First-principles data

As measured, Ag3AsS3 (R3c) has a smallest direct gap of 2.17 eV (optical absorption). HSE06@PBE predicts that proustite (silver thioarsenite) has a calculated smallest direct gap of 2.436 eV.
SevenNet-0 (machine-learned potential) gives trigonal Co2IrLu3 (P-3m1) a volume of 18 Å³ per atom.
When unstrained MoTe2 (2H hexagonal, P63/mmc) is measured, the band gap is 0.83 eV. DFT-HSE06 predicts that α-molybdenum ditelluride (+1.5% shear strain between [11-20] and [0001]) has a calculated band gap of 1.2 eV.
r2SCAN+D3(BJ) predicts that 3R-tantalum carbosulfide (R-3m) (+3% biaxial strain in the (0001) plane) has a calculated band gap of 0.0 eV.
DFT-PBEsol predicts that monoclinic Ga4S4SeTe (C2/m) has a volume of 19 Å³ per atom.
rSCAN predicts that orthorhombic BiPtSe (Pmn2_1) has a density of states within about 0.2 eV of the Fermi level of 0.526 states/eV per atom.
DFT-PBEsol predicts that orthorhombic AuCu2Ni3Sn2 (Amm2) (+1% uniaxial strain along [001]) has a volume of 14 Å³ per atom.
PET-OMat-S (machine-learned potential) gives tetragonal FePd2Rh (P4/mmm) (on the lattice of FeRhNi2) a shear modulus (Hill average) of 151.2 GPa, a Young's modulus (Hill average) of 405.9 GPa, an elastic constant C11 of 555.3 GPa, an elastic constant C12 of 388.6 GPa, an elastic constant C13 of 364.8 GPa and an elastic constant C33 of 516.0 GPa.
v2-sregTM predicts that TaP (Cmcm) has a reflectance at 589 nm of 51.49 %, a refractive index at 589 nm of 3.433, an extinction coefficient at 589 nm of 2.942, a refractive index at 193 nm of 2.172 and an extinction coefficient at 193 nm of 2.449.
In the lab, unstrained PtSn (niggliite, P63/mmc) shows a = 4.1, c = 5.432 Å. In the lab, unstrained PtSn (niggliite, nickeline group, P63/mmc) shows a density of 13.18 g/cm³. DFT-r2SCAN gives hexagonal PtSn (+1.5% biaxial strain in the (11-20) plane) a lattice constant a of 4.170 Å, a lattice constant c of 5.564 Å, a density of 12.65 g/cm³, a mean distance to the nearest neighbour of 2.762 Å, a shortest distance from Sn to its first shell of neighbours of 2.762 Å and a longest distance from Sn to its first shell of neighbours of 2.766 Å.
SCAN predicts that tetragonal Al2Co3Ga (I4/mmm) (I4/mmm order with 67% unlike pairs) (remark: doubtful: it includes the strain energy of another functional's geometry) has an energy of formation of -0.5 eV per atom.
PET-MAD-S 1.6+D3(BJ) (machine-learned potential) predicts that trigonal sodium fluorotitanate (P-31m) has a shear modulus (Hill average) of 27.30 GPa, a Young's modulus (Hill average) of 70.01 GPa, an elastic constant C11 of 78.09 GPa, an elastic constant C12 of 32.64 GPa, an elastic constant C13 of 43.53 GPa and an elastic constant C33 of 91.27 GPa.